A sheet of CrMoAs2I2 was studied in optB88-vdW (remark: doubtful: the cells may differ in a second way, such as a distortion that only some of them made, so their differences needn't come from the stated change), where its net magnetic moment equals 0.4 μB per atom.
MoMn(100) surface in Cmmm (thickness t = 6.2 Å) was studied in GGA-PBE, where its net magnetic moment equals 1.3 μB per atom.
The (010) surface of NbMo5 in Cmmm (4.5 Å film) was studied in GGA-PBE, where its density of states within about 0.2 eV of the Fermi level equals 1.039 states/eV per atom.
Within r²SCAN, a two-dimensional structure of rucklidgeite (PbBi$_{2}$Te$_{4}$) (1 monolayer) is found to have a calculated band gap of 1.3 eV. In experiments on PbBi2Te4 (R-3m), the band gap is 0.23 eV (an indirect gap, at 17 K, by angle-resolved photoemission, on a single crystal).
MgCd$_{2}$Te$_{3}$ in P3m1 was studied in HSE06@PBE, where its calculated band gap equals 1.7 eV.
TaMoN2 in P-3m1 was studied in GGA-PBE, where its density of states within about 0.4 eV of the Fermi level equals 0.392 states/eV per atom.
A two-dimensional structure of HfGeSe$_{3}$S was studied in DFT-LDA, where its calculated band gap equals 0.0 eV.
The (11-20) surface of PbSnSSe in R3m (6.4 Å film) was studied in HSE, where its ionization potential equals 4.6 eV.
The (11-20) surface of NiSnSb2 in R3m (8.4 Å film) was studied in GGA-PBE, where its density of states within about 0.2 eV of the Fermi level equals 0.565 states/eV per atom.
Within optB88-vdW, a sheet of WMoTe4 in Cm (1 layer) is found to have an ionization potential of 4.2 eV.
A P$_\text{O}$ center (next to 3 Ga) in In$_{2}$GaAlO$_{6}$ in P-6m2 (doped with 16.7% phosphorus) was studied in DFT-LDA, where its calculated gap between filled and empty levels equals 0.000 eV.
Si$_{5}$C$_{3}$ in P3m1 was studied in GGA-PBEsol, where its density of states within about 0.4 eV of the Fermi level equals 0.180 states/eV per atom.
Within GGA-PBEsol, L21 VMn$_{2}$Si(110) surface (thickness t = 4.0 Å) (remark: doubtful) is found to have a net magnetic moment of 0.7 μB per atom.
SrF2 in Pnma was studied in PBE0@PBE, where its calculated smallest direct gap equals 10.31 eV.
In$_{3}$Al$_{2}$PAs$_{4}$ in Cm was studied in PBEsol+D3(BJ) (remark: doubtful: it includes the strain energy of another functional's geometry), where its formation energy equals -0.2 eV per atom.
Within DFT-LDA, MgRuO$_{3}$ in R3c is found to have a net magnetic moment of 0.0 μB per atom.
Within DFT-LDA, LuNi$_{2}$B$_{2}$C(100) surface in I4/mmm (thickness t = 6.9 Å) is found to have a density of states within about 0.2 eV of the Fermi level of 0.521 states/eV per atom.
Bi substituting for Se (site 2 of 3) in Cd4SSe3 in P3m1 (1 in 12) was studied in mBJ (remark: doubtful: the moment doesn't fit the electron count, so bands are partly filled on this k-mesh), where its calculated widest gap near the Fermi level equals 0.648 eV and its calculated gap between filled and empty levels equals 0.000 eV.
A Sn$_\text{Sb}$ center in In$_{3}$As$_{2}$Sb in P3m1 (substituted fraction x = 1/4) was studied in GGA-PBE (remark: doubtful: it includes the strain energy of another functional's geometry), where its substitution energy equals 0.6 eV.
The (111) surface of Cu in Fm-3m (10.3 Å film) was studied in r²SCAN (remark: doubtful: it includes the strain energy of another functional's geometry), where its surface energy equals 1.5 J/m². When Cu (Fm-3m) is measured, the mean surface energy is 1.67 J/m².
Within GGA-PBEsol, NaCl-type SrSe(110) surface (thickness t = 6.6 Å) is found to have an ionization potential of 3.8 eV.
A two-dimensional structure of β-InSe in P6$_{3}$/mmc (3-layer slab) was studied in PBE+D3(BJ), where its ionization potential equals 5.5 eV.
GeSiO$_{4}$(010) surface in Cmmm (thickness t = 6.1 Å) was studied in HSE06@PBE, where its electron affinity equals 5.1 eV.
TiGeSi(001) surface in C2/c (thickness t = 10.9 Å) was studied in PET-OMAD-S (machine-learned potential), where its surface energy equals 1.8 J/m².
Within GGA-PBE, a Ge$_\text{N}$ center (site 2 of 4) in alpha-Si$_{3}$N$_{4}$ in P31c (substituted fraction x = 1/16) is found to have a calculated gap between filled and empty levels of 0.000 eV.
The (11-20) surface of HfZrCN in R3m (8.2 Å film) was studied in GGA-PBE, where its mean distance to the nearest neighbour equals 2.202 Å, its distance between the film's outermost nuclei equals 6.508 Å and its shortest distance between two atoms equals 2.135 Å.
A (10-10) slab of cadmoselite (CdSe) (thickness t = 7.6 Å) was studied in PBE+D3(BJ) (remark: doubtful: it includes the strain energy of another functional's geometry), where its surface energy equals 0.5 J/m².
A (110) slab of HgMgS$_{2}$ (around 11 Å thick, {100} surface in the parent cubic setting, substitutional Be on the outermost Hg sites) was studied in GGA-PBE, where its ionization potential equals 5.2 eV.
Within r²SCAN, a B$_\text{Si}$ center (site 3 of 4) in Sn$_{2}$Si$_{4}$C$_{5}$Ge in Cm (doped with 12.5% boron) is found to have a lattice constant a of 17.55 Å, a lattice constant b of 3.210 Å, a lattice constant c of 5.933 Å, a mean distance from the doped site to its 3 nearest neighbours of 1.776 Å and a change in volume per atom of -3.038 %.
Within DFT-LDA, a Se$_\text{S}$ (q = 0) center (next to 3 Sn) in SnGeSSe in Pm (32-site supercell) is found to have a calculated widest gap near the Fermi level of 0.498 eV and a calculated gap between filled and empty levels of 0.498 eV.
Within DFT-LDA, chalcopyrite CuGaSe$_{2}$(110) surface (thickness t = 8.0 Å) (remark: doubtful: it includes the strain energy of another functional's geometry) is found to have a surface energy of 0.6 J/m².
In$_{2}$SeS in R3m was studied in SevenNet-0+D3(BJ) (machine-learned potential), where its lowest optical phonon at the zone centre (negative if imaginary) equals 29.79 cm⁻¹.